With GGA-PBE, we obtain for Ag substituting for Mg in MgSiO3 [C2/m] (1 in 6) a M_tot per cell of 0.999 μ_B and a maximum local spin moment of 0.395 μ_B.
Calculations on a neutral Ga-on-In antisite (site 1 of 3) in In3GaAl2N6 [Cm] (36-atom cell, from the pure elements) with MACE-MPA-0 (machine-learned potential) yield an E_f of -1.2 eV.
With r²SCAN, we obtain for the Cu_Ni defect in NiSi [#59] (1 in every 16 substituted) a unit cell dimension c of 4.681 angstrom, an average bond length at the dopant site (10 nearest neighbors) of 2.501 angstrom and a ΔV/V (per-atom volumes) of 0.645 %.
With PET-MAD-S 1.6 (machine-learned potential), we obtain for ordered HfSi0.5Ge0.5Te4 [#8] (remark: doubtful: it includes the strain energy of another functional's geometry) an enthalpy of mixing ΔH_mix from the Cmc21 end members HfGeTe4 and HfSiTe4 of 1.003 meV/atom.
Calculations on C3HfTa2 [#139] with GGA-PBEsol yield an average DOS within approximately ±0.4 eV of the Fermi level of 0.290 states/eV per atom.
With LDA, we obtain for Ge substituting for Si in HfVSi [P4/nmm] (1 in 8) (remark: doubtful: it includes the strain energy of another functional's geometry) a substitutional energy of 0.3 eV.
Calculations on the V_Ag^{0} defect in Ag2BaSe2 [#139] (25-site supercell) with GGA-PBE yield a mean outward relaxation of the nearest neighbours around the defect of -0.079 angstrom and a largest displacement of a host atom of 0.187 angstrom.
With PBE+D3, we obtain for Se substituting for As in InGaPAs [I212121] (1 in 8) (remark: doubtful: it includes the strain energy of another functional's geometry) a substitutional energy of 0.2 eV.
Calculations on ordered TaW1.5Mo0.5 [#35] with EAM (force field) yield a V/N of 16 Å3/atom.
With PBEsol+D3, we obtain for rutile O2Sn (remark: doubtful: it includes the strain energy of another functional's geometry) a ΔH_f of -1.8 eV/atom. Experimentally, O2Sn (P42/mnm) has a formation enthalpy of -581 kJ/mol (cassiterite, 298 K).
Calculations on hcp In with r²SCAN yield an average DOS within approximately ±0.4 eV of the Fermi level of 0.452 states/eV per atom.
With GGA-PBE, we obtain for a neutral Cd interstitial in Cd5Hg2SeTe6 [Imm2] (28-atom cell, from the pure elements) an E_f of 1.1 eV.
Calculations on the (11-20) face of α-GeTe [#160] (thickness t = 8.4 Å) with HSE06@PBE yield a calculated energy band gap of 1.1 eV. Measurements on bulk GeTe (R3m) find an optical gap of 0.8 eV (crystalline, approximate absorption edge, probably Burstein-shifted above the true gap).
Calculations on ordered HfGe0.5Si1.5 [#5] with GGA-PBEsol yield an a of 5.051 angstrom, a lattice parameter b of 8.618 angstrom, a unit cell dimension c of 5.128 angstrom, a volumetric mass density of 8.784 g/cm^3, an average distance from each atom to its closest neighbor of 2.644 angstrom and an average distance d_avg from Hf to the 10 nearest atoms of 2.811 angstrom.
Calculations on Sn substituting for Al (site 4 of 6) in RuNiAl2 [P4mm] (8.33% Sn) with GGA-PBE yield an a of 3.024 angstrom, a unit cell dimension c of 17.32 angstrom, an average bond length at the dopant site (14 nearest neighbors) of 2.796 angstrom and a ΔV/V (per-atom volumes) of 2.332 %.
With GGA-PBE, we obtain for the (100) face of ordered NiGe0.5Si0.5 [#31] (thickness t = 6.8 Å) a work function φ of 4.6 eV.
Calculations on TaNb3P4 [C2] with PET-OMAD-S (machine-learned potential) yield a ΔH_f of -1.1 eV/atom.
With r²SCAN, we obtain for the V_Pt^{0} defect in Cu5Pt [#65] (36-site supercell) an average DOS within approximately ±0.4 eV of the Fermi level of 0.320 states/eV per atom.
Calculations on Cu3Sn [#194] with GGA-PBEsol yield an average DOS within approximately ±0.2 eV of the Fermi level of 0.257 states/eV per atom.
With GGA-PBE, we obtain for the (11-20) face of Al3As2P [#156] (thickness t = 7.9 Å) (remark: doubtful: it includes the strain energy of another functional's geometry) a surface energy per unit area of 0.8 J m⁻².
Calculations on CoNiPt2 [#47] with EAM (force field) yield a frequency of the lowest Γ-point optical mode (negative values denote imaginary frequencies) of 72.95 cm-1.
Calculations on the (11-20) face of B2NP [#156] (thickness t = 5.8 Å) with GGA-PBEsol yield a surface energy per unit area of -0.2 J m⁻².
With GGA-PBE, we obtain for Fe [Fd-3m] a V/N of 12 Å3/atom. Experimentally, Fe (Im-3m) has a volume of 11.76 Å³/atom (298 K, diffraction).
With RPBE, we obtain for the (100) face of CoHfNiSi2 [#119] (thickness t = 5.5 Å) an average DOS within approximately ±0.2 eV of the Fermi level of 0.978 states/eV per atom.
Calculations on Bi2MnTe4 [#166] with optB88-vdW yield a net spin moment of 0.7 Bohr magnetons per atom.
With PET-MAD-S 1.6 (machine-learned potential), we obtain for the (100) surface of Si2CGe [Pmn21] (8.5 Å film) a surface energy per unit area of 1.2 J m⁻².
Calculations on the (11-20) face of Pb4S2SnTe3 [#166] (thickness t = 4.4 Å) with HSE03 yield a calculated energy band gap of 1.6 eV.
Calculations on the (11-20) face of ferroelectric LiNbO3 (thickness t = 5.1 Å) with HSE06@PBE yield an E_vac − E_VBM of 7.5 eV.
With HSE06@PBE, we obtain for the (111) face of fluorite CaF2 (thickness t = 9.2 Å) a calculated smallest direct gap of 9.055 eV. Measurements on bulk CaF2 (Fm-3m) find a smallest direct gap of 12.1 eV (far-UV reflectance).
With GGA-PBE, we obtain for the V_Al^{0} defect (site 1 of 2) in defect chalcopyrite Al2CdTe4 (35-site supercell) a M_tot per cell of 1 μ_B and a maximum local spin moment of 0.193 μ_B.
With GGA-PBEsol, we obtain for the Sb_Ge defect (site 1 of 2) in ordered Ge1.5Si1.5N4 [#5] (1 in every 6 substituted) (remark: doubtful) a M_tot per cell of 0.110 μ_B and a maximum local spin moment of 0.018 μ_B.
Calculations on Ga substituting for Co in MoCoAl10 [R-3] (1 in 4) with GGA-PBE yield an average DOS within approximately ±0.4 eV of the Fermi level of 0.467 states/eV per atom.